Computed values

| crystal | symmetry | system | lab value | theory | remark | result |
|---|---|---|---|---|---|---|
| Na3AlF6 | P21/c | - | - | PBE+D3 | - | electronic permittivity 1.89 |
| Mo2BC | Cmcm | - | - | rVV10 | - | volume 10.6 Å³/atom |
| barium zinc tungstate | Fm-3m | - | - | B3LYP | - | theoretical band gap 4.83 eV |
| scheelite-type lithium gadolinium fluoride | - | - | - | AM05 | - | lattice constant a 5.245 Å; lattice constant c 10.923 Å |
| barium zinc pyrophosphate | P-1 | - | - | RPBE | - | lattice constant a 5.548 Å; lattice constant b 8.015 Å; lattice constant c 7.771 Å; cell angle α 102.44 degrees; cell angle β 97.00 degrees; cell angle γ 93.28 degrees |
| cubic strontium fluoride | - | at the r2SCAN geometry | refractive index = 1.429 (at 2000 nm) | r2SCAN with independent particles and r2SCAN's gap, at 589 nm | - | refractive index 1.50; birefringence 0.000 |
| orthorhombic praseodymium scandate | - | - | a = 5.78, b = 8.024, c = 5.607 Å (orthorhombic perovskite, Pnma setting, powder X-ray diffraction, on the paper's own axes) | revTPSS | - | lattice constant a 5.808 Å; lattice constant b 8.055 Å; lattice constant c 5.615 Å |
| chromium gallium carbide | P6_3/mmc | - | a = 2.88, c = 12.61 Å (MAX phase) | HSE06+D3 | - | lattice constant a 2.935 Å; lattice constant c 12.536 Å |
| almandine (Fe3Al2Si3O12) | - | - | a = 11.526 Å (almandine) | revPBE | - | lattice constant a 11.724 Å |
| rock-salt sodium fluoride | - | - | highest zone-centre phonon = 250.5 cm⁻¹ | vdW-DF-cx | without LO-TO splitting | highest zone-center phonon frequency 238 cm-1 |
| nickel orthotellurate | R3 | - | - | BLYP | - | longitudinal speed of sound 6.26 km/s; transverse speed of sound 3.31 km/s; Debye temperature 493 K |
| Pd2HfIn | Fm-3m | - | a = 6.534 Å (polycrystal, powder X-ray diffraction) | BEEF-vdW | - | lattice constant a 6.629 Å |
| NaCl-type rubidium bromide | - | geometry: r2SCAN-rVV10 | band gap = 7.4 eV (rocksalt) | G0W0 from r2SCAN, plus r2SCAN's shift by spin-orbit coupling | - | theoretical least direct gap 7.25 eV |
| LiYF4 | I41/a | - | - | r²SCAN | - | formation energy -4.06 eV/atom |
| orthorhombic gadolinium orthoferrite | - | - | a = 5.598, b = 7.671, c = 5.352 Å (295 K, powder XRD, on the paper's own axes) | HSEsol | - | lattice constant a 5.564 Å; lattice constant b 7.597 Å; lattice constant c 5.295 Å |
| B1 niobium carbide | - | - | zone-centre TO phonon = 17 THz (zone-centre optical mode, TO and LO not distinguished) | PET-OMAD, harmonic, on a structure that the potential relaxed and DFT didn't | - | TO phonon at Γ 519 cm⁻¹ |
| Mn2Mo3O8 | P63mc | - | a = 5.8, c = 10.242 Å (293 K, diffraction) | MS2 | - | lattice constant a 5.776 Å; lattice constant c 10.218 Å |
| K2Sn2S5 | C2/c | - | - | PBEsol | - | volume 26.2 Å³/atom |
| thorium oxyselenide | P4/nmm | - | - | PBE | - | formation energy -2.90 eV/atom |
| manganese germanium diphosphide chalcopyrite | - | - | - | revPBE | in its own antiferromagnetic order | net magnetic moment 0.00 μB/atom |
| rock-salt VN | Fm-3m | - | volume = 8.77 Å³/atom (diffraction) | HSE06+D3 | - | volume 8.8 Å³/atom |
| BaCuSeF | P4/nmm | - | band gap = 3.0 eV (298 K, bulk sample, undoped) | PBE0 | - | theoretical band gap 3.30 eV |
| 2-manganese tetraphosphide | - | - | - | r2SCANh | - | spin moment of Mn 0.00 μB |
| Cs3Cu2I5 | Pnma | - | a = 10.174, b = 11.653, c = 14.362 Å (diffraction, on the paper's own axes) | LAK | - | lattice constant a 10.345 Å; lattice constant b 11.764 Å; lattice constant c 14.483 Å |